First-principles data

When PbCdSnS3 (space group P3m1) (-0.75% (0001) biaxial strain) is calculated with GGA-PBEsol (remark: without LO-TO splitting), the highest optical phonon frequency at Γ is 246 cm⁻¹.
We ran DFT-LDA on ScNbMoGa (space group P4mm) (remark: without LO-TO splitting) and found that its highest optical phonon frequency at Γ is 274 cm⁻¹.
We ran HSEsol on PdCd (space group Pm-3m) (remark: without LO-TO splitting) and found that its highest optical phonon frequency at Γ is 171 cm⁻¹.
We ran r²SCAN on D022 VNi3 (space group I4/mmm) (+2.25% shear strain between [100] and [001]) (remark: without LO-TO splitting) and found that its highest optical phonon frequency at Γ is 279 cm⁻¹.
We ran MACE-MPA-0 (machine-learned potential) on Ir2PdGa3 (space group P4/mmm) (+3% [100]/[001] shear strain) (remark: without LO-TO splitting) and found that its highest optical phonon frequency at Γ is 210 cm⁻¹.
When MgMnCo2 (space group P4/mmm) is calculated with PET-OMat-S (machine-learned potential) (remark: without LO-TO splitting), the highest optical phonon frequency at Γ is 302 cm⁻¹.
When BaGaPO (space group P3m1) is calculated with r²SCAN (remark: without LO-TO splitting), the highest optical phonon frequency at Γ is 568 cm⁻¹.
When WMo5 (space group Cmmm) is calculated with GGA-PBEsol (remark: without LO-TO splitting), the highest optical phonon frequency at Γ is 265 cm⁻¹.
When Ag2CdGeS2Te2 (space group Fmm2) is calculated with r²SCAN (remark: without LO-TO splitting), the highest optical phonon frequency at Γ is 322 cm⁻¹.
We ran HSE on NbRuAs (space group F-43m) (remark: without LO-TO splitting) and found that its highest optical phonon frequency at Γ is 256 cm⁻¹.
When RbPbI3 (space group I4/mcm) is calculated with r²SCAN (remark: without LO-TO splitting), the highest optical phonon frequency at Γ is 116 cm⁻¹.
We ran PET-MAD-S 1.6 (machine-learned potential) on monoclinic WO3 (space group P21/c) (+3% uniaxial strain along [010]) (remark: without LO-TO splitting) and found that its highest optical phonon frequency at Γ is 1038 cm⁻¹.
When Ca2ScRuO6 (space group Fm-3m) is calculated with MACE-MPA-0 (machine-learned potential) (remark: not the ground state; without LO-TO splitting), the highest optical phonon frequency at Γ is 836 cm⁻¹.
When LuScN2 (space group C2/m) is calculated with GGA-PBEsol (remark: without LO-TO splitting), the highest optical phonon frequency at Γ is 638 cm⁻¹.
We ran GGA-PBEsol on RbReCl6 (space group R-3) (remark: without LO-TO splitting) and found that its highest optical phonon frequency at Γ is 374 cm⁻¹.
We ran GGA-PBEsol on InGa2AlAs4 (space group Pmm2) (+1.6% (100) biaxial strain) (remark: without LO-TO splitting) and found that its highest optical phonon frequency at Γ is 357 cm⁻¹.
We ran GGA-PBEsol on fergusonite LaNbO4 (space group C2/c) (+2% biaxial strain parallel to (010), zero out-of-plane strain) (remark: without LO-TO splitting) and found that its highest optical phonon frequency at Γ is 772 cm⁻¹. Measurements on unstrained LaNbO4 (monoclinic fergusonite, C2/c) find a highest zone-centre phonon of 803.4 cm⁻¹ (powder, 300 K, Raman spectroscopy).
We ran GGA-PBEsol on SiSn (space group P-6m2) (at 1 GPa) (remark: without LO-TO splitting) and found that its highest optical phonon frequency at Γ is 445 cm⁻¹.
When RbNaCaH4 (space group I4mm) is calculated with GGA-PBEsol (remark: without LO-TO splitting), the highest optical phonon frequency at Γ is 1280 cm⁻¹.
When ZrWS2Te2 (space group P3m1) (at 2 GPa) is calculated with r2SCAN+rVV10 (remark: without LO-TO splitting), the highest optical phonon frequency at Γ is 380 cm⁻¹.
When perovskite KMgF3 (+2.25% [001]/[110] shear strain) is calculated with r²SCAN (remark: without LO-TO splitting), the highest optical phonon frequency at Γ is 488 cm⁻¹. Experiment gives unstrained KMgF3 (cubic perovskite, Pm-3m) a highest zone-centre phonon of 498 cm⁻¹ (highest of three infrared-active f1u modes, infrared absorption).
When MoSSe (space group Cm) (+2.25% (100) biaxial strain) is calculated with r2SCAN+D3(BJ) (remark: without LO-TO splitting), the highest optical phonon frequency at Γ is 429 cm⁻¹. When MoSSe (Janus 2H-type monolayer, P3m1) is measured, the highest zone-centre phonon is 441 cm⁻¹ (monolayer, 298 K, Raman).
When K3RbBeSb2 (space group R3m) is calculated with GGA-PBEsol (remark: without LO-TO splitting), the highest optical phonon frequency at Γ is 707 cm⁻¹.
When KInO2 (space group P6_3/mmc) is calculated with GGA-PBEsol (remark: without LO-TO splitting), the highest optical phonon frequency at Γ is 496 cm⁻¹.
When BeCdSSe (space group R3m) is calculated with GGA-PBEsol (remark: without LO-TO splitting), the highest optical phonon frequency at Γ is 519 cm⁻¹.
When Ag2CuAl (space group Pmmm) is calculated with GGA-PBEsol (remark: without LO-TO splitting), the highest optical phonon frequency at Γ is 245 cm⁻¹.
When IrTeBr (space group P3m1) (cell parameters taken from IrTeCl) is calculated with r2SCAN+D3(BJ) (remark: without LO-TO splitting), the highest optical phonon frequency at Γ is 236 cm⁻¹.
We ran rVV10 on MgNbVO2F8 (space group Cm) (+3.6% uniaxial strain along [100], other dimensions held) (remark: without LO-TO splitting) and found that its highest optical phonon frequency at Γ is 1063 cm⁻¹.
We ran r²SCAN on In3Sb2 (space group P-3m1) (remark: without LO-TO splitting) and found that its highest optical phonon frequency at Γ is 131 cm⁻¹.
We ran PET-MAD-S 1.6 (machine-learned potential) on Ba2LuPO6 (space group Fm-3m) (+0.8% (001) biaxial strain) (remark: without LO-TO splitting) and found that its highest optical phonon frequency at Γ is 748 cm⁻¹.
We ran GGA-PBEsol on Co2GeS4 (space group I-42m) (remark: without LO-TO splitting) and found that its highest optical phonon frequency at Γ is 397 cm⁻¹.
We ran GGA-PBEsol on SrPbCu2As2 (space group P-3m1) (cell parameters taken from SrBaCu2As2) (remark: without LO-TO splitting) and found that its highest optical phonon frequency at Γ is 179 cm⁻¹.